Calculated properties

| compound | space group | case | method | remark | result | measured |
|---|---|---|---|---|---|---|
| cubic Rb2MgHgF6 | No. 225 | - | r²SCAN | - | VRH Poisson's ratio 0.328; longitudinal acoustic velocity (polycrystalline average) 4.422 km/s; speed of sound (shear waves, polycrystal) 2.240 km/s; Debye temperature (elastic) 298.5 K | - |
| cubic scandium phosphide (ScP) | No. 225 | on the lattice of GaP | r²SCAN | - | VRH Poisson's ratio 0.269; longitudinal acoustic velocity (polycrystalline average) 8.463 km/s; speed of sound (shear waves, polycrystal) 4.754 km/s; Debye temperature (elastic) 615.9 K | - |
| marshite (copper(I) iodide) | - | - | GFN1-xTB (tight binding) | - | VRH Poisson's ratio 0.356; longitudinal acoustic velocity (polycrystalline average) 3.773 km/s; speed of sound (shear waves, polycrystal) 1.786 km/s; Debye temperature (elastic) 193.2 K | longitudinal speed of sound = 2.797 km/s (zincblende, single crystal, 300 K, Hill average of single-crystal constants, ultrasonic pulse), Debye temperature = 181 K (zincblende) |
| cubic perovskite LaCuO3 | - | - | r²SCAN | - | VRH Poisson's ratio 0.284; longitudinal acoustic velocity (polycrystalline average) 6.628 km/s; speed of sound (shear waves, polycrystal) 3.638 km/s; Debye temperature (elastic) 537.3 K | - |
| tetragonal Hf5Fe4Al | No. 123 | - | PBEsol | - | VRH Poisson's ratio 0.331; longitudinal acoustic velocity (polycrystalline average) 4.480 km/s; speed of sound (shear waves, polycrystal) 2.250 km/s; Debye temperature (elastic) 300.8 K | - |
| cubic MgSr | No. 221 | - | BLYP | doubtful | VRH Poisson's ratio 0.232 | - |
| cubic hafnium oxide | No. 225 | - | PBEsol | - | VRH Poisson's ratio 0.307; longitudinal acoustic velocity (polycrystalline average) 6.261 km/s; speed of sound (shear waves, polycrystal) 3.304 km/s; Debye temperature (elastic) 501.6 K | HfO2 (P21/c): Debye temperature = 484 K (polycrystal, from elastic constants, from sonic-resonance elastic moduli); HfO2 (phase not stated): Poisson's ratio = 0.2 |
| cubic Rh7Tl | No. 225 | - | PBEsol | - | VRH Poisson's ratio 0.285; longitudinal acoustic velocity (polycrystalline average) 5.643 km/s; speed of sound (shear waves, polycrystal) 3.094 km/s; Debye temperature (elastic) 422.6 K | - |
| cubic RbBaRhF6 | No. 216 | - | PBEsol | - | VRH Poisson's ratio 0.298; longitudinal acoustic velocity (polycrystalline average) 3.543 km/s; speed of sound (shear waves, polycrystal) 1.901 km/s; Debye temperature (elastic) 254.1 K | - |
| cubic Nb7Ni | No. 229 | - | BEEF-vdW | - | VRH Poisson's ratio 0.349; longitudinal acoustic velocity (polycrystalline average) 5.372 km/s; speed of sound (shear waves, polycrystal) 2.588 km/s; Debye temperature (elastic) 334.9 K | - |
| cubic Mo3Mg | No. 223 | - | r²SCAN | - | VRH Poisson's ratio 0.318; longitudinal acoustic velocity (polycrystalline average) 6.137 km/s; speed of sound (shear waves, polycrystal) 3.170 km/s; Debye temperature (elastic) 421.4 K | - |
| NbMo4Co | F-43m | on the lattice of NbFe4Co | r²SCAN | - | VRH Poisson's ratio 0.396; longitudinal acoustic velocity (polycrystalline average) 7.608 km/s; speed of sound (shear waves, polycrystal) 3.156 km/s; Debye temperature (elastic) 456.9 K | - |
| cubic Sr2AuSb | No. 225 | - | r²SCAN | - | VRH Poisson's ratio 0.253; longitudinal acoustic velocity (polycrystalline average) 3.313 km/s; speed of sound (shear waves, polycrystal) 1.905 km/s; Debye temperature (elastic) 201.1 K | - |
| SC16 gallium arsenide | No. 205 | - | PBEsol | doubtful: two programs disagree under PBEsol | VRH Poisson's ratio 0.234 | GaAs (F-43m): Poisson's ratio = 0.24 |
| VS2 | Pa-3 | - | LDA | doubtful | VRH Poisson's ratio 0.335; longitudinal acoustic velocity (polycrystalline average) 7.030 km/s; speed of sound (shear waves, polycrystal) 3.501 km/s; Debye temperature (elastic) 469.1 K | - |
| Ba4SO3 | P-43m | - | PBEsol | - | VRH Poisson's ratio 0.447; longitudinal acoustic velocity (polycrystalline average) 3.404 km/s; speed of sound (shear waves, polycrystal) 1.052 km/s; Debye temperature (elastic) 116.9 K | - |
| Cs2NaInF6 | Fm-3m | - | PBEsol | - | VRH Poisson's ratio 0.273; longitudinal acoustic velocity (polycrystalline average) 3.623 km/s; speed of sound (shear waves, polycrystal) 2.026 km/s; Debye temperature (elastic) 258.7 K | - |
| rhombohedral CaNiF6 | No. 148 | - | HSE06 | doubtful: two programs disagree under PBEsol | VRH Poisson's ratio 0.132 | - |
| cubic Zr4B3C | No. 221 | - | PBEsol | - | VRH Poisson's ratio 0.255; longitudinal acoustic velocity (polycrystalline average) 7.324 km/s; speed of sound (shear waves, polycrystal) 4.201 km/s; Debye temperature (elastic) 577.7 K | - |
| V3NiN | Pm-3m | on the lattice of V3PtN | r²SCAN | doubtful | VRH Poisson's ratio 0.249; longitudinal acoustic velocity (polycrystalline average) 7.483 km/s; speed of sound (shear waves, polycrystal) 4.328 km/s; Debye temperature (elastic) 625.5 K | - |
| W3Sn | Pm-3n | - | r²SCAN | - | VRH Poisson's ratio 0.301; longitudinal acoustic velocity (polycrystalline average) 5.035 km/s; speed of sound (shear waves, polycrystal) 2.687 km/s; Debye temperature (elastic) 349.2 K | - |
| cubic Cu3Mg | No. 221 | - | optB86b-vdW | - | VRH Poisson's ratio 0.318; longitudinal acoustic velocity (polycrystalline average) 4.892 km/s; speed of sound (shear waves, polycrystal) 2.530 km/s; Debye temperature (elastic) 357.4 K | - |
| cubic Sc4Po3Te | No. 221 | - | HSE06 | - | VRH Poisson's ratio 0.359; longitudinal acoustic velocity (polycrystalline average) 3.513 km/s; speed of sound (shear waves, polycrystal) 1.649 km/s; Debye temperature (elastic) 184.4 K | - |
| cubic Y3FeIn | No. 221 | - | r²SCAN | - | VRH Poisson's ratio 0.278; longitudinal acoustic velocity (polycrystalline average) 4.119 km/s; speed of sound (shear waves, polycrystal) 2.284 km/s; Debye temperature (elastic) 252.8 K | - |
| cubic WMg6 | No. 225 | - | LDA | - | VRH Poisson's ratio 0.297; longitudinal acoustic velocity (polycrystalline average) 5.158 km/s; speed of sound (shear waves, polycrystal) 2.771 km/s; Debye temperature (elastic) 333.8 K | - |
| cubic MoMg6 | No. 225 | - | r²SCAN | - | VRH Poisson's ratio 0.314; longitudinal acoustic velocity (polycrystalline average) 5.640 km/s; speed of sound (shear waves, polycrystal) 2.939 km/s; Debye temperature (elastic) 349.8 K | - |
| monoclinic PtFePdNi | No. 10 | - | r²SCAN | - | VRH Poisson's ratio 0.316; longitudinal acoustic velocity (polycrystalline average) 5.005 km/s; speed of sound (shear waves, polycrystal) 2.598 km/s; Debye temperature (elastic) 363.5 K | - |
| W4NiGaS8 | F-43m | - | PBEsol | - | VRH Poisson's ratio 0.373; longitudinal acoustic velocity (polycrystalline average) 5.079 km/s; speed of sound (shear waves, polycrystal) 2.288 km/s; Debye temperature (elastic) 299.3 K | - |
| Hf3NbN | Pm-3m | - | PBEsol | - | VRH Poisson's ratio 0.269; longitudinal acoustic velocity (polycrystalline average) 4.938 km/s; speed of sound (shear waves, polycrystal) 2.775 km/s; Debye temperature (elastic) 357.0 K | - |
| Cr6GaP | Pm-3 | - | HSEsol | - | VRH Poisson's ratio 0.261; longitudinal acoustic velocity (polycrystalline average) 8.100 km/s; speed of sound (shear waves, polycrystal) 4.608 km/s; Debye temperature (elastic) 689.2 K | - |
| cubic thorium monosulfide (ThS) | No. 225 | - | PBEsol | - | VRH Poisson's ratio 0.363 | - |
| cubic BaSbO3 | No. 221 | at 2 GPa | r²SCAN | - | VRH Poisson's ratio 0.275; longitudinal acoustic velocity (polycrystalline average) 6.187 km/s; speed of sound (shear waves, polycrystal) 3.446 km/s; Debye temperature (elastic) 463.6 K | - |